hexagonal LaIr3B2 (P6/mmm, #191) / HSE06 / theoretical band gap 0.00 eV [observed: band gap 0 eV (a metal, no gap)]
ThMoTcGe2 (I-4m2) / PBEsol / theoretical band gap 0.00 eV
Li2SrPbV2O8 (Pc) / r2SCAN / theoretical band gap 3.52 eV
baddeleyite-type NbON (P21/c) / HSE06 / theoretical band gap 2.75 eV [observed: NbON (P21/c): band gap 2.1 eV (film)]
cubic Laves phase MgCu2 / r2SCAN / theoretical band gap 0.00 eV [observed: band gap 0 eV (a metal, no gap)]
CsCN3 (P-1) / HSE06 / theoretical band gap 4.98 eV
monoclinic BaS8 (C2/c, #15) / r2SCAN / theoretical band gap 1.78 eV
triclinic Na2BaPdV2O8 (P-1, #2) / HSE06 / theoretical band gap 3.23 eV
triclinic Bi4As4O11S (P-1, #2) / DD-RSH-CAM with spin-orbit coupling / theoretical band gap 1.69 eV
orthorhombic lanthanum aluminate (Imma, #74) / an optimally tuned hybrid with spin-orbit coupling / theoretical band gap 5.91 eV [observed: LaAlO3 (R-3c): band gap 5.6 eV (single crystal, optical measurement)]
SrMo2O7 (P21/c) / r2SCAN / theoretical band gap 4.24 eV
orthorhombic LaTa3O9 (Pnma, #62) / HSE06 / theoretical band gap 4.35 eV [observed: LaTa3O9 (perovskite): band gap 3.87 eV]